| compound | symmetry | system | measured | method | remark | result |
|---|---|---|---|---|---|---|
| ZrPtSe₂Te₂ | - | two-dimensional crystal, biaxially strained in plane by +3% | - | WC | doubtful | EA 4.60 eV |
| Sn₂Ge₂P₂IBr | - | two-dimensional crystal | - | PBE | - | effective mass of electrons 0.21 m_0 |
| GaAlNAs | P3m1 | - | - | PET-OMat-S (machine-learned potential) | - | formation enthalpy -0.26 eV atom⁻¹ |
| orthorhombic PZT 50/50 | Imm2 | - | - | PET-OMat-S+D3(BJ) (machine-learned potential) | - | mean atomic volume 13.5 Å3/atom |
| GdCr6Ge6 | P6/mmm | - | - | PBE+U | - | magnetic moment 0.47 μ_B/atom |
| orthorhombic aluminium niobate | Cmmm | (010) in-plane biaxial strain of +0.8% | - | HSE06@PBE | - | calculated VBM–CBM gap 3.41 eV |
| monoclinic Hf₂Ni₂GeSi₃ | Pm | - | - | PBEsol | - | formation enthalpy -0.44 eV atom⁻¹ |
| Cu3Au-type NbIr₃ | - | - | volume = 14.72 Å³/atom (diffraction) | PBE | - | mean atomic volume 15.1 Å3/atom |